At the GFN1-xTB (tight binding) level, Al3P2As [P-3m1] ((0001)-plane biaxial strain: +1%) shows a volume per atom of 17.2 Å³ per atom. At the PBE level, Zr3HfO8 [C2/m] shows a volume per atom of 12.9 Å³ per atom. According to r²SCAN, LuB6 [Pm-3m] has a volume per atom of 9.6 Å³ per atom. According to PBEsol, PtNi [P-6m2] (under uniaxial strain of +3.6% in the [0001] direction) has a volume per atom of 13.2 Å³ per atom. According to CHGNet 0.3.0 (machine-learned potential), Sc2YN3 [I4/mmm] ((110)-plane biaxial strain: -0.75%) has a volume per atom of 12.7 Å³ per atom. At the PBEsol level, Li2TaNbO6 [R3] (-0.75% biaxial strain in the (11-20) plane) shows a volume per atom of 10.4 Å³ per atom. At the PET-OMat-S (machine-learned potential) level, Ga2Ce [P6/mmm] shows a volume per atom of 22.3 Å³ per atom. According to PET-MAD-S 1.6 (machine-learned potential), AlGa2As3 [P-4m2] ((110)-plane biaxial strain: +4.5%) has a volume per atom of 23.9 Å³ per atom. At the r²SCAN level, Ga2AlP3 [I-4m2] shows a volume per atom of 20.6 Å³ per atom. At the SevenNet-0 (machine-learned potential) level, FeAgK2F6 [Fm-3m] (remark: not the ground state) shows a volume per atom of 16.6 Å³ per atom. At the PW91 level, Zn2SeTe [P3m1] shows a volume per atom of 26.3 Å³ per atom. According to SevenNet-l3i5 (machine-learned potential), PbZrBa2O6 [P4/mmm] has a volume per atom of 15.9 Å³ per atom. According to PET-MAD-S 1.6 (machine-learned potential), HgCaCl3 [R3c] has a volume per atom of 28.5 Å³ per atom. At the r²SCAN level, Ru2Pt2GeSi3 [Pm] ((001)-plane biaxial strain: +1.5%) shows a volume per atom of 14.7 Å³ per atom. At the SevenNet-0 (machine-learned potential) level, GaIn2N3 [Imm2] shows a volume per atom of 14.6 Å³ per atom. According to PBE, hcp Re [P63/mmc] has a volume per atom of 14.9 Å³ per atom. Experimentally, Re (P63/mmc) has a volume of 14.71 Å³/atom (diffraction).